CaTiPb2O6 [P4mm], +0.75% biaxial strain in the (001) plane | PET-OMat-S (machine-learned potential) (remark: doubtful: it relaxed to a cell whose proportions differ from the given one's by over 8%) | energy relative to the unstrained structure: 0.729 meV per atom | mean biaxial stress (tension positive): 1.006 GPa
CaMnO₃ [Cmcm] | PBEsol+U | largest atomic spin magnetic moment: 2.746 μB [experimental value: CaMnO3 (perovskite, Pnma): ordered moment 2.7 μB (for Mn, 97% of Mn as Mn4+)]
Ag₂Ge₃ [P6₃/mmc] | HSEsol (remark: doubtful: it relaxed to a cell whose proportions differ from the given one's by over 8%) | volume per atom: 19.5 Å³ per atom
UWB₄ [Cmmm] | HSE06 | density of states within about 0.4 eV of the Fermi energy: 0.241 states/eV per atom | DOS spin polarization near E_F: -8.36 %
SrAu₄Bi₄ [I4/m] | PBEsol | density of states within about 0.2 eV of the Fermi energy: 0.323 states/eV per atom
NaNbO₃ [Pm3̄m], pressurized to 8 GPa | PBEsol | volume per atom: 11.8 Å³ per atom [experimental value: NaNbO3 (Pm-3m) at ambient pressure: volume 12.24 Å³/atom (diffraction)]
CaZnV2O7 [C2] | PET-OMAD-S (machine-learned potential) | arithmetic mean of the Voigt and Reuss shear moduli: 26.38 GPa | Hill-averaged Young's modulus: 71.98 GPa | Voigt-Reuss-Hill Poisson ratio ν_VRH: 0.364 | v_L (polycrystal): 5.789 km/s | polycrystalline shear wave velocity: 2.675 km/s | Debye characteristic temperature from elastic data: 380.8 K
Mn₃P [I4̄], uniaxial [001] strain of -0.8% | r2SCAN (remark: doubtful) | energy relative to the unstrained structure: 0.574 meV per atom | σ (uniaxial, tension positive): -1.795 GPa
CuCd2AlTe4 [I-42m] | GAM | single-crystal elastic constant C13: 26.14 GPa | single-crystal elastic constant C33: 47.95 GPa | single-crystal elastic constant C44: 21.76 GPa | Voigt-Reuss-Hill Poisson ratio ν_VRH: 0.290 | v_L (polycrystal): 3.274 km/s | polycrystalline shear wave velocity: 1.782 km/s
Sr₂CaGa₂P₄ [P1] | HSE06 | calculated smallest direct gap: 1.855 eV
Ca2HfTi3Ir4 [C222] | PBEsol | volume per atom: 19.6 Å³ per atom
Cd₄SSe₂Te [P4/mmm] | PBEsol | single-crystal elastic constant C33: 117.5 GPa | single-crystal elastic constant C44: 24.94 GPa | Voigt-Reuss-Hill Poisson ratio ν_VRH: 0.307 | v_L (polycrystal): 3.943 km/s | polycrystalline shear wave velocity: 2.081 km/s | Debye characteristic temperature from elastic data: 243.5 K